First-principles data

Calculations on cadmium diphosphide (No. 33) (P = 4 GPa) with DFT-HSE06 yield a d_max from P to its first coordination shell of 2.171 Å and a relative volume variation of -5.522 %. Calculations on B2 TaRu (Pm-3m) with r2SCAN-L yield a volume per atom of 15.9 Å³/atom. In experiments on TaRu (Pm-3m), the volume is 16.19 Å³/atom (diffraction).